Computed values

With LDA, we obtain for LaZn (Pm-3m) (at 4 GPa) a V/N of 22.7 Å^3/atom. In experiments on LaZn (Pm-3m) at ambient pressure, the volume is 26.37 Å³/atom (diffraction).
With PET-MAD-S 1.6 (machine-learned potential), we obtain for B31 NiSi a V/N of 11.9 Å^3/atom. In experiments on it, the volume is 12.10 Å³/atom (diffraction).
Calculations on Al (Fm-3m) (+1% uniaxial strain along [001]) with PBE yield a V/N of 16.5 Å^3/atom. In the lab, unstrained Al (Fm-3m) shows a volume of 16.60 Å³/atom (diffraction).
Calculations on TaSi2C3 (P3m1) with PBEsol yield a V/N of 11.6 Å^3/atom.
With GFN1-xTB (tight binding), we obtain for w-BN (P63mc) (-0.8% biaxial strain in the (11-20) plane) a V/N of 5.8 Å^3/atom. Experimentally, unstrained BN (F-43m) has a volume of 5.91 Å³/atom (diffraction).
With PET-OMat-S+D3(BJ) (machine-learned potential), we obtain for BAl2As3 (P3m1) a V/N of 19.8 Å^3/atom.
Calculations on AgAl3 (Cmmm) with PBEsol yield a V/N of 16.3 Å^3/atom.
Calculations on zircon-type ZrSiO4 with LDA yield a V/N of 10.7 Å^3/atom. When ZrSiO4 (I41/amd) is measured, the volume is 10.94 Å³/atom (diffraction).
With MACE-MPA-0 (machine-learned potential), we obtain for LaYCu2O4 (P2/m) a V/N of 17.1 Å^3/atom.
With PET-OMAD-S (machine-learned potential), we obtain for LaNi2Si2 (I4/mmm) a V/N of 15.8 Å^3/atom.
With PBEsol, we obtain for half-Heusler HfNiSn (at 12 GPa) a V/N of 17.0 Å^3/atom. Experimentally, HfNiSn (F-43m) at ambient pressure has a volume of 18.77 Å³/atom (diffraction).
Calculations on L12 YPt3 (+1% biaxial strain in the (001) plane) with PBEsol yield a V/N of 16.9 Å^3/atom. Experiment gives unstrained YPt3 (Pm-3m) a volume of 16.93 Å³/atom (diffraction).